formula; symmetry; system; theory; remark; calculated band gap [eV]; experimental value
SrMg₂O₃; P2₁/m; -; r²SCAN; -; 3.04; -
Cu2ZnAs2S3; Amm2; -; HSE06; -; 0.00; -
Fe₅Si₃; I4/mcm; -; PBEsol; -; 0.00; Fe5Si3 (P63/mcm): band gap 0 eV (metallic, no gap)
Mn₃C₆N₈S₃; P6̄; -; HSE06; -; 2.37; -
NbVO₅; Cm; -; DD-r2SCANH with spin-orbit coupling; -; 3.79; -
HgCd3Te4; P-43m; -; HSE06 with spin-orbit coupling; -; 0.82; Cd0.75Hg0.25Te (alloy, F-43m): optical gap 1.03 eV (film, electrodeposited, annealed at 300 C, optical absorption)
rock salt scandium monosulphide; Fm3̄m; -; r2SCAN+rVV10; -; 0.00; band gap 0 eV (a metal, no gap)
YCu₃O₆; C2/c; -; r²SCAN; -; 0.62; -
Sr₂₁Bi₈Br₁₈; Fm3̄m; -; HSEsol; -; 1.83; -
Ga₂SiTe₅; Cmc2₁; -; r2SCAN+rVV10; -; 0.89; -
BaAcGe₃; Fddd; -; HSE06; -; 0.26; -
LiFeGe; P2₁/m; -; r²SCAN; -; 0.00; -
Bi₂ZnO₆; P4₂/mnm; -; HSE06; -; 0.51; band gap 1.8 eV (approximate, n-type conducting)
orthorhombic perovskite GdRuO₃; -; -; HSE06; -; 1.72; -
CaBe5P4; P63mc; -; HSE06; -; 0.44; -
LaMoN₃; I23; spin polarisation off; r²SCAN; -; 0.18; -
Zr₆MnRu₃Ga₂O₂; R3̄m; -; PBEsol; -; 0.00; -
lithium nitrate; P6₁22; -; HSE06; -; 5.65; -
Ag₄(SeO₃)Se; P2₁3; spin polarisation off; HSE06; -; 1.24; -
Cd₃Cr₉TeS₁₅; P1; -; HSE06; -; 1.03; -
Ti₃SbN₃; P4/mmm; spin polarisation off; r²SCAN; -; 0.00; -
PrZn₃; Pnma; -; r²SCAN; 4f levels left out; 0.00; -
Fe2MnAl; I4/mmm; -; r²SCAN; -; 0.00; -
W₂As₂O₉; Pmn2₁; -; r2SCAN+rVV10; -; 1.73; -
Sc₂MoO₆; P321; -; r²SCAN; -; 2.68; -
HfSnSe₃; R3m; -; rev-vdW-DF2; -; 0.00; -
Lu₂Zn₂O₅; I4₁/a; -; r²SCAN; -; 3.01; -
SrScAlTiO6; P21; -; HSE06; -; 4.87; -
SrFe₄O₇; P6₃/m; -; r2SCAN+U; -; 2.33; -
Nb2V4O9; Cc; -; HSE06; -; 0.96; -
Si2O3F2; P321; -; HSE06; -; 8.26; -
Ba₂Ag₂WTe₅; P3̄; -; r²SCAN; -; 0.00; -